Simulation summary

* Sc2PSe in P4/mmm: PBEsol elastic stiffness constant C13 28.43 GPa, elastic stiffness constant C33 246.1 GPa, elastic stiffness constant C44 46.58 GPa, νH 0.235, polycrystalline longitudinal sound velocity 6.487 km/s, polycrystalline shear wave velocity 3.817 km/s
* Ag2ZnSiS2Se2 in Fmm2: PBEsol hole effective mass (harmonic mean over directions) 0.631 m0, VRH shear modulus G 20.17 GPa, isotropic Young's modulus in the Voigt–Reuss–Hill (VRH) scheme 54.98 GPa, νH 0.363, polycrystalline longitudinal sound velocity 4.302 km/s
* wurtzite BN, applied [1-100]–[11-20] shear of +2.25%: LDA elastic strain energy 3.839 meV atom⁻¹, stress in shear 9.476 GPa
* MgTiIrRh in F-43m: HISS atomic volume 14 A^3/atom
* Hf4N4AtBr3 in Fmm2: optB88-vdW calculated E_gap 2.2 eV
* CsMgAgTe2 in I-4m2: r2SCAN a 4.605 Å, c 16.02 Å, D_calc 5.088 g/cm3, average nearest-neighbor distance 3.087 Å
* Ta2RuNi in P4/mmm: HSE06 atomic volume 15 A^3/atom
* GaN in R3m: LDA calculated E_gap 1.8 eV; vs experiment: GaN (wurtzite, P63mc): band gap 3.45 eV (298 K)
* Mn4Zn3GaSi4 in Amm2: r2SCAN electronic density of states near the Fermi level (within about 0.4 eV) 0.348 states/eV per atom, spin polarization near EF -26.70 %, maximum spin magnetic moment on a single atom 2.370 μ_B
* K2AgIrCl6 in P-3m1, uniaxial strain ε = +0.5% along [1-100]: PBEsol lowest optical-branch frequency at the BZ center (negative for an imaginary mode) -29.75 cm⁻¹
* ScNaTe2 in P-421m: HSE06 ΔEf -1.2 eV/atom
* RuNiCu in P4mm: PBEsol atomic volume 12 A^3/atom
* Cs2LiInF6 in P-3m1, applied [11-20]–[0001] shear of +2.25%: r2SCAN calculated direct band gap 6.543 eV
* triclinic CaGe2O5, biaxially strained by +2% in the (100) plane, cell otherwise fixed: r2SCAN average in-plane normal stress (+ tensile, − compressive) 6.707 GPa
* In2HfZn3 in P4/mmm: PET-OMAD-S (machine-learned potential) atomic volume 19 A^3/atom
* HgIn4Sb4S in R3m: r2SCAN atomic volume 34 A^3/atom
* F in C2/m, at 1.5 gigapascals: optB86b-vdW lowest optical-branch frequency at the BZ center (negative for an imaginary mode) 76.90 cm⁻¹
* ordered Mg2NBr0.5I0.5 in R-3m: PET-MAD-S 1.6 (machine-learned potential) lowest optical-branch frequency at the BZ center (negative for an imaginary mode) 44.46 cm⁻¹
* Ga2Al3As5 in Cm, at 2 GPa: PET-OMat-S (machine-learned potential) atomic volume 23 A^3/atom
* CoB in Pnma: PBEsol atomic volume 8 A^3/atom; vs experiment: volume 7.86 Å³/atom (diffraction)
* Fe2CoNi3 in P2/m: HSE06 (remark: doubtful: the cell isn't fully relaxed) calculated E_gap 0.0 eV
* Mg2LuNbO6 in R3: SevenNet-0 (machine-learned potential) elastic stiffness constant C44 72.63 GPa, νH 0.295, polycrystalline longitudinal sound velocity 6.440 km/s, polycrystalline shear wave velocity 3.472 km/s, θD from the mean sound velocity 507.0 K
* YTiC in P4/nmm: LDA electronic density of states near the Fermi level (within about 0.2 eV) 0.908 states/eV per atom
* ZnGa2SnN4 in Pmm2: r2SCAN (remark: doubtful: the gap is so narrow that the bands may be inverted) hole effective mass (harmonic mean over directions) 0.819 m0
* Pt2AgCu in P4mm: r2SCAN-L atomic volume 15 A^3/atom
* BaCu2S2 in P-3m1: WC+SOC calculated E_gap 0.8 eV; vs experiment: BaCu2S2 (phase not stated): band gap 2.3 eV
* Y3RuNi2 in P4/mmm: r2SCAN ΔEf -0.4 eV/atom
* In2AsAlSb4 in Pm: PBEsol atomic volume 32 A^3/atom
* BaPtSeO6 in P312: HSE06 calculated direct band gap 3.845 eV
* PdAgZn2 in Fm-3m: PET-OMAD-S (machine-learned potential) VRH shear modulus G 23.19 GPa, isotropic Young's modulus in the Voigt–Reuss–Hill (VRH) scheme 65.72 GPa, elastic stiffness constant C11 133.0 GPa, elastic stiffness constant C12 130.7 GPa, elastic stiffness constant C44 71.99 GPa, νH 0.417
* Tl2ZrBr5I in I4mm: HSE06 (remark: without LO-TO splitting) highest phonon wavenumber at q = 0 (without LO–TO splitting) 225 cm⁻¹
* PdAu3Zn4 in P4/mmm: WC electronic density of states near the Fermi level (within about 0.2 eV) 0.267 states/eV per atom